First-principles data

Compound, Symmetry, System, Functional, Remark, Calculated smallest direct gap [eV], measured
SnCs2Br2I4, "Imm2, no. 44", -1.6% uniaxial deformation along [001], HSE06@PBE, -, 1.252, "SnCs2Br2I4 (alloy, Fm-3m): optical gap = 1.4 eV (film, UV-vis-NIR absorption edge)"
BeLiP, "P4/nmm, no. 129", "+1.5% (001) biaxial strain, out-of-plane dimension fixed", PBE, -, 1.573, -
AlGa2P3, "P3m1, no. 156", "+2.4% (0001) biaxial strain, out-of-plane dimension fixed", RPBE+D3(BJ), -, 1.417, -
Mg2CaN2, "P-3m1, no. 164", -, HSE06@PBE, -, 3.270, "band gap = 3.2 eV (trigonal P-3m1, powder, 300 K, diffuse reflectance)"
Al2Ga2AsP3, "Fmm2, no. 42", +2% uniaxial deformation along [010], HSE06@PBE, -, 2.055, -
AlGa3O6, "Cm, no. 8", 6 GPa, PBEsol, -, 2.918, "Al0.5Ga1.5O3 (alloy, monoclinic beta, C2/m): band gap = 5.15 eV (film, XPS energy loss onset)"
15R-ZnS, -, -, WC, -, 2.420, "ZnS (sphalerite, F-43m): band gap = 3.6 eV"
AlGa2Sb3, "Imm2, no. 44", -1% uniaxial deformation along [100], HSE06@PBE, "doubtful: the k-mesh, or the interpolation on it, may be too coarse", 1.201, -
GeSi5C6, "P3m1, no. 156", -, PBE, -, 3.111, -
PbSbAsO6, "P312, no. 149", "+2% (0001) biaxial strain, out-of-plane dimension fixed", WC, -, 2.004, -
GaInP2, "Pmn21, no. 31", -, HSE06@PBE, -, 1.721, "Ga0.5In0.5P (alloy, F-43m): band gap = 1.9 eV (298 K, direct, random alloy (disordered Ga/In))"
CuPt-ordered AlGaAs2, -, -, r2SCAN, -, 1.149, -
CdMgSe2, "P3m1, no. 156", -, HSE06@PBE, -, 2.338, -
ScGe2SbTe5, "P3m1, no. 156", -, HSEsol, -, 0.665, -
TlCl, "Cmcm, no. 63", -0.5% (100) biaxial strain, GLLB-SC, -, 3.963, "unstrained TlCl (CsCl structure, Pm-3m): smallest direct gap = 3.41 eV (4.2 K, X6+ to X6-)"
Sc4InBN6, Cm, -, TPSS, -, 1.641, -
HCl, I4mm, at 3 GPa, GW (G0W0@LDA), -, 8.244, -
β-Si3N4, -, initially P63/m, PBEsol, -, 4.313, "Si3N4 (cubic spinel, Fd-3m): band gap = 4.8 eV (powder, soft X-ray absorption and emission spectroscopy)"
Ti2BiLiO6, "P4/mmm, no. 123", -, HSE06, -, 3.831, -
4H-SiC, "P63mc, no. 186", +2.25% (0001) biaxial strain, LDA, -, 3.239, "unstrained SiC (3C, F-43m): smallest direct gap = 6.0 eV (298 K)"
Pb2ZnI6, P3m1, -, HSE06@PBE, -, 2.464, -
Sc2O3, "P-3m1, no. 164", -, SCAN, -, 4.466, Sc2O3 (Ia-3): band gap = 5.7 eV
In5P4As, I-4m2, -, PBE, -, 0.208, -
MoTiLi2O6, "R3, no. 146", "+3% (11-20) biaxial strain, out-of-plane dimension fixed", PBE, -, 2.837, -